Simulation summary

Ge1 Li2 Mg1 Se4 (I-42m) was studied in HSEsol, where its magnetization M equals 0.00 Bohr magnetons per atom.
Within GGA-PBEsol, H1 Ti1 (Ibam) is found to have a magnetization M of 0.00 Bohr magnetons per atom.
Within r2SCAN meta-GGA, Th4Rh7Ge6 (Im-3m) is found to have a magnetization M of 0.00 Bohr magnetons per atom.
Within r2SCAN meta-GGA, Ga5 Os3 Sc4 (Amm2) is found to have a magnetization M of 0.00 Bohr magnetons per atom.
Mn2 Os1 (Cmcm) was studied in r2SCAN meta-GGA, where its magnetization M equals 0.00 Bohr magnetons per atom.
F1 Li1 Ni4 O4 (I4/mmm) was studied in r²SCAN+U, where its magnetization M equals 0.00 Bohr magnetons per atom.
Within r²SCAN+U, Ga2 Mn1 Na1 O5 (C2/m) is found to have a magnetization M of 0.00 Bohr magnetons per atom.
Mn1 Nb1 Ni2 (Fm-3m) was studied in r2SCAN meta-GGA, where its magnetization M equals 1.32 Bohr magnetons per atom.
Al2 Be1 O4 (Fd-3m) was studied in r2SCAN meta-GGA, where its magnetization M equals 0.00 Bohr magnetons per atom.
Within r2SCAN meta-GGA, Cu1 Fe1 Sb1 (P4/nmm) is found to have a magnetization M of 0.87 Bohr magnetons per atom. Measurements on it find a saturation moment per atom of 0.5667 μB (polycrystal, 2 K, SQUID magnetometry).
Ca1 F6 Pb1 (R-3) was studied in r2SCAN meta-GGA, where its magnetization M equals 0.00 Bohr magnetons per atom.
Cu1 Sb3 Zr2 (P-4m2) was studied in r2SCAN meta-GGA, where its magnetization M equals 0.00 Bohr magnetons per atom.
beta-Ca(BH4)2 (P42/m) was studied in HSE06 hybrid DFT, where its magnetization M equals 0.00 Bohr magnetons per atom.
F3 Sb1 (Ama2) was studied in r²SCAN+D4, where its magnetization M equals 0.00 Bohr magnetons per atom.
Cd2 Fe1 O4 (Pbam) was studied in r²SCAN+U, where its magnetization M equals 0.57 Bohr magnetons per atom.
Within r2SCAN meta-GGA, La1 Rh1 Si1 (P213) is found to have a magnetization M of 0.00 Bohr magnetons per atom.